Within HSE06, alpha-cobalt(II) iodide is found to have a calculated least direct gap of 2.76 eV.

Within HSE06, Cs3NaAu4 in I-43m is found to have a calculated least direct gap of 1.94 eV.

Within HSE06, RbLa(O2)2 in I-42d, tetragonal is found to have a calculated least direct gap of 5.34 eV, a density of 4.32 g/cm³ and an energy above competing phases of 84 meV/atom.

Within HSE06, Lu2SbS3Br3 in P21/m, monoclinic is found to have a calculated least direct gap of 2.71 eV.

LuGaWO6 in P312, trigonal was studied in HSE06, where its calculated least direct gap equals 4.39 eV.

Within r2SCAN+U, V2O5 in I41 (no spin) is found to have a calculated least direct gap of 3.42 eV. Experimentally, V2O5 (Pmmn) has a smallest direct gap of 2.3 eV (powder, diffuse reflectance).

Within HSE06, NaCl-type strontium sulfide is found to have a calculated least direct gap of 3.96 eV. In the lab, SrS (Fm-3m) shows a smallest direct gap of 4.83 eV (NaCl structure, 2 K, at X).

RbInH2 in Cmcm, orthorhombic was studied in HSE06, where its calculated least direct gap equals 1.53 eV.

TiOI in Pmmn, orthorhombic was studied in HSE06, where its calculated least direct gap equals 1.81 eV.

Within HSE06, indium(III) telluride (In2Te3) in P21/c, monoclinic is found to have a calculated least direct gap of 1.54 eV. As measured, In2Te3 (F-43m) has a smallest direct gap of 1.14 eV (298 K).

CNI in R3m, rhombohedral was studied in HSE06+D3, where its calculated least direct gap equals 5.72 eV, its density equals 3.37 g/cm³ and its energy above competing phases equals 631 meV/atom.

Within r2SCAN, Cs4Ge5Si4 in I4mm, tetragonal is found to have a calculated least direct gap of 2.15 eV.

Within HSE06, SrCdO2 in Pmmn, orthorhombic is found to have a calculated least direct gap of 3.42 eV, a density of 6.46 g/cm³ and an energy above competing phases of 16 meV/atom.

Within r2SCAN, KCuRuF7 in C2/c, monoclinic is found to have a calculated least direct gap of 0.62 eV.

LuInIr2S6 in R3, rhombohedral was studied in HSE06, where its calculated least direct gap equals 1.92 eV.

CeMgF6 in Fm-3m, cubic was studied in HSE06, where its calculated least direct gap equals 5.29 eV.

Within HSE06, Ag2InAlSe4 in P2221, orthorhombic is found to have a calculated least direct gap of 1.57 eV.

Ag3BaS2F in P-6m2, hexagonal was studied in r2SCAN, where its calculated least direct gap equals 1.75 eV.

titanium dioxide (TiO2) in P42/nmc, tetragonal was studied in HSE06, where its calculated least direct gap equals 4.10 eV. In the lab, TiO2 (anatase, I41/amd) shows a smallest direct gap of 3.5 eV.

Within r2SCAN, Na3NCl6 in C2/m, monoclinic is found to have a calculated least direct gap of 2.95 eV.

Within r2SCAN+rVV10, cesium hexachlorotantalate (CsTaCl6) in C2/c, monoclinic is found to have a calculated least direct gap of 3.18 eV.

BiZnO2Cl in P21 was studied in HSE06+D3, where its calculated least direct gap equals 4.59 eV and its density equals 5.89 g/cm³.

Within HSE06, PbSnF8 in C2/c, monoclinic is found to have a calculated least direct gap of 3.64 eV.

Within HSE06+D3, cadmium iodide (CdI2) in R-3m, rhombohedral is found to have a calculated least direct gap of 3.36 eV and a density of 5.93 g/cm³. When CdI2 (P63mc) is measured, the smallest direct gap is 3.8 eV (at an unstated temperature, by optical reflectivity, on a single crystal). When CdI2 (α) is measured, the density is 5.67 g/cm³.